Calculated properties

Q: What does HSE give for a neutral Si vacancy (Vac$_{\mathrm{Si}}$) (next to 8 Nb and 2 Si) in monoclinic Nb$_4$Si$_3$V [C2/c, #15] (32-atom cell, μ$_i$ = μ$_i$(pure element)) (remark: doubtful: it includes the strain energy of another functional's geometry)?
A: The energy of formation is 3.34 eV.

Task: estimate the PET-OMat-S (machine-learned potential) result for a Pb-on-Sc substitution (Pb$_{\mathrm{Sc}}$) in rhombohedral Cl$_6$K$_3$Sc [R$\bar{3}$, #148] (1 of 4 replaced).
Answer: substitutional energy 5.11 eV

Task: estimate the r²SCAN result for the (010) surface of orthorhombic Ag$_4$Pd$_3$ [Immm, #71] (7.9 Å thick film).
Answer: surface energy σ 1.35 J/m2

Q: What does rev-vdW-DF2 give for trigonal Mo$_2$O$_8$W [P$\bar{3}$m1, #164]?
A: The formation energy is -2.09 eV/atom.

Q: What does HSE give for the (101) surface of tetragonal AgCuGa$_4$ [P4/mmm, #123] (3.4 Å thick film) (remark: doubtful)?
A: The DOS within ~0.2 eV of E$_F$ is 0.353 states/eV per atom.

Q: What does PET-MAD-S 1.6 (machine-learned potential) give for the (11$\bar{2}$0) surface of trigonal Cd$_2$CsKSb$_2$ [P$\bar{3}$m1, #164] (7.2 Å thick film)?
A: The surface energy σ is 0.42 J/m2.

Q: What does WC give for the (10$\bar{1}$0) surface of hexagonal Hf$_2$Zr$_7$ [P$\bar{6}$2m, #189] (22.4 Å thick film)?
A: The DOS within ~0.2 eV of E$_F$ is 1.297 states/eV per atom.

Task: estimate the vdW-DF-cx result for a neutral W vacancy (site 3 of 4) in W5Mo7 [P2/m] (24-atom cell).
Answer: DOS within ~0.4 eV of E$_F$ 0.584 states/eV per atom

Task: estimate the r²SCAN result for the (101) surface of tetragonal Sb$_2$SiV$_4$ [I4/mcm, #140] (10.5 Å thick film).
Answer: average nearest-neighbor distance 2.478 Å, slab thickness d between the centres of the outermost atoms 9.498 Å and closest atom–atom distance 2.364 Å

Q: What does HSE give for an Y-on-Ca substitution (Y$_{\mathrm{Ca}}$) in ilmenite-type calcium stannate (1 of 8 replaced)?
A: The calculated width of the largest electronic gap close to E$_F$ is 4.409 eV and the calculated HOMO-LUMO gap is 0.000 eV.
Experiment gives undoped CaSnO3 (R-3) a band gap of 4.4 eV (powder, optical absorption).

Q: What does r²SCAN+SOC give for the (110) surface of monoclinic GePdY$_2$ [P2$_1$/m, #11] (10.0 Å thick film)?
A: The electron work function is 4.27 eV.

Task: estimate the HSE result for the (110) surface of tetragonal BaCuGa$_2$Pd [P4/nmm, #129] (8.7 Å thick film) (remark: doubtful: it includes the strain energy of another functional's geometry).
Answer: surface energy σ 0.80 J/m2

Task: estimate the r²SCAN result for the (11$\bar{2}$0) surface of rhombohedral CdSe$_2$Te$_2$Zn$_3$ [R3m, #160] (8.4 Å thick film).
Answer: ionization potential 5.71 eV

Task: estimate the r²SCAN+D3(BJ) result for Ni2CuTe6 [C2/m].
Answer: atomic volume 22.6 Å³ per atom

Task: estimate the OFR2 result for orthorhombic AuIn [Cmcm, #63].
Answer: DOS within ~0.2 eV of E$_F$ 0.306 states/eV per atom and ⟨v$_F$⟩ 11.13 10⁵ m/s

Task: estimate the MS-PBEl result for a Ta-on-vanadium substitution (Ta$_{\mathrm{V}}$) (site 3 of 4) in trigonal C$_3$Nb$_2$SiV$_2$ [P3m1, #156] (25% Ta doping).
Answer: DOS within ~0.4 eV of E$_F$ 0.472 states/eV per atom